Calculated properties

Formula  Symmetry  System  Functional  Remark  ω_max(Γ) [cm-1]  lab value
rhombohedral B2NP  R3m  under uniaxial strain of +2.4% in the [0001] direction  DFT-PBEsol  without LO-TO splitting  928  -
rutile titanium dioxide  P42/mnm  +2% [100] uniaxial strain, lateral dimensions fixed  DFT-PBEsol  without LO-TO splitting  769  unstrained TiO2 (rutile, P42/mnm): highest zone-centre phonon 826 cm⁻¹ (B2g, highest Raman-active mode)
CdI2-type hafnium disulfide  -  -  DFT (LDA)  without LO-TO splitting  341  highest zone-centre phonon 338 cm⁻¹ (Raman at room temperature)
monoclinic AuInMn3O8  Cm  -  SevenNet-0 (machine-learned potential)  without LO-TO splitting  560  -
tetragonal bismuth oxyselenide (Bi2O2Se)  I4/mmm  under uniaxial strain of -4.5% in the [001] direction  DFT-PBEsol  without LO-TO splitting  430  -
1T-rhodium ditelluride  P-3m1  -  DFT-PBE  without LO-TO splitting  181  -
Ba2ZrSnO6  P4/mmm  -  DFT (LDA)  without LO-TO splitting  767  -
CdTaO3  Pm-3m  -  DFT-PBE  without LO-TO splitting  517  -
Cd2AsBr  P3m1  -  PET-OMat-S (machine-learned potential)  without LO-TO splitting  199  -
orthorhombic IrCoAl4  Cmmm  -  MACE-MPA-0 (machine-learned potential)  without LO-TO splitting  384  -
monoclinic Cd3Zn2S3Se2  Cm  -  PET-MAD-S 1.6 (machine-learned potential)  without LO-TO splitting  311  -
aluminum arsenide (AlAs)  -  under uniaxial strain of -1.5% in the [111] direction  DFT-PBEsol  without LO-TO splitting  359  unstrained AlAs (zinc blende, F-43m): highest zone-centre phonon 363 cm⁻¹ (Raman)
trigonal barium disilicide  -  -  PET-OMat-S (machine-learned potential)  without LO-TO splitting  387  BaSi2 (orthorhombic, Pnma): highest zone-centre phonon 486 cm⁻¹ (film, Raman microscopy)
tetragonal Fe9Co5Ni2  P4/mmm  -  MEAM (force field)  without LO-TO splitting  307  -
monoclinic In2Ga4PAs5  Pm  -  PET-MAD-S 1.6 (machine-learned potential)  without LO-TO splitting  342  -
trigonal Sn2Ge5Si5  P3m1  -  GFN1-xTB (tight binding)  without LO-TO splitting  449  -
tetragonal NaNdO2  I41/amd  fixed NaGdO2 cell  DFT-PBE  without LO-TO splitting  497  -
tetragonal sodium orthovanadate (Na3VO4)  I-42m  +2.4% biaxial strain in (001), no Poisson relaxation  DFT-PBEsol  without LO-TO splitting  808  -
NaCl-type barium sulfide  -  -  PW91  without LO-TO splitting  139  highest zone-centre phonon 150 cm⁻¹ (infrared reflection TO mode)
orthorhombic VTaSe4  Cmmm  -  PET-OMat-S (machine-learned potential)  without LO-TO splitting  277  -
monoclinic In3Ga2AlN6  Cm  -  GFN1-xTB (tight binding)  without LO-TO splitting  491  -
MgCdI4  -  sheet  DFT (r2SCAN)  without LO-TO splitting  240  -
monoclinic AgCu5Sn2  Pm  -  SevenNet-0 (machine-learned potential)  without LO-TO splitting  196  -
FeSi-type RuSi  P213  -  MACE-MPA-0 (machine-learned potential)  without LO-TO splitting  419  -